According to r2SCAN, MgZnSiO₄ (#12) (uniaxially strained by -1% along [010]) has an average electron effective mass of 0.38 m_e.

At the PBEsol level, Li₃Cu₄NbO₈ (#12) (uniaxially strained by +2.4% along [001]) shows a longest O bond length in the first coordination shell of 2.227 Å and a mean lateral strain ε_lat of -0.755 %.

At the PBEsol level, Au4GaAl7 (R3m) shows a mass density of 8.028 g/cc, a mean nearest-neighbour (NN) spacing of 2.596 Å, a lattice parameter along the a axis of 4.248 Å, a unit-cell parameter c of 41.56 Å and an average distance from the Au site to its 8 nearest neighbors of 2.600 Å.

According to PET-MAD-S 1.6 (machine-learned potential), orthorhombic platinum silicide (#62) (under 12 GPa pressure) has a lowest ω_opt(Γ) (< 0 if imaginary) of 23.68 1/cm.

According to PET-OMat-S (machine-learned potential), KSc₃VP₄ (#215) (biaxially strained by -2.4% in the (001) plane) has an atomic volume of 27.0 Å3/atom.

According to PBEsol, Ba₂InSbS₅ (#36) (constrained to the Ba₂InSbSe₅ lattice) has a mean nearest-neighbour (NN) spacing of 2.687 Å and an average distance from the S site to its first coordination shell of 2.670 Å.

According to PBE, Ta₅NbN₆ (#146) has a heat of formation of -0.96 eV atom⁻¹.

According to PBE, Ir₂NiCuAl₄ (#65) has a computed Eg of 0.00 eV.

According to LDA, Ge₃Si₂C (#44) (+3% [001] uniaxial strain, lateral dimensions fixed) has a mean nearest-neighbour (NN) spacing of 2.088 Å, a shortest C–neighbor distance in the first coordination shell of 1.888 Å and a longest C bond length in the first coordination shell of 1.888 Å.

According to PBEsol, ordered In₀.₂₅Ga₀.₂₅Al₀.₅N (#25) has a mass density of 5.179 g/cc, a mean nearest-neighbour (NN) spacing of 1.938 Å, a lattice parameter along the a axis of 3.215 Å, a length of lattice vector b of 6.469 Å, a unit-cell parameter c of 4.541 Å and an average distance from the N site to its 4 nearest neighbors of 1.976 Å.

According to r2SCAN, a two-dimensional (2D) nanosheet of tin monoxide (both in-plane lattice constants changed by +2.4%) has a computed Eg of 3.36 eV.

At the GLLB-SC level, Si₂GeO₆ (#5) shows an average electron effective mass of 0.58 m_e.

According to PBEsol, gallium arsenide (#186) (constrained to the InAs lattice) has a single-crystal elastic constant C44 of 26.93 GPa, an isotropic aggregate VP of 3.829 km s⁻¹, a transverse sound velocity vt of the polycrystalline aggregate of 2.646 km s⁻¹ and an elastic Debye temperature θD of 282.0 K. When unstrained GaAs (F-43m) is measured, the longitudinal speed of sound is 5150 m/s, the transverse speed of sound is 3.35 km/s (300 K) and the Debye temperature is 344 K (0 K).

At the PET-OMat-S (machine-learned potential) level, Zn2Mn2N (Cmmm) (remark: doubtful: it relaxed to a cell whose proportions differ from the given one's by over 8%) shows an elastic Debye temperature θD of 343.2 K.

According to PBEsol, B2 AlNi (Pm-3m) has an atomic volume of 11.7 Å3/atom. Measurements on AlNi (Pm-3m) find a volume of 11.96 Å³/atom (diffraction).

According to LDA, GaAl₂B₃N₆ (#156) (under 4 GPa pressure) has an electronic density of states near the Fermi level (within about 0.4 eV) of 0.039 states/eV per atom.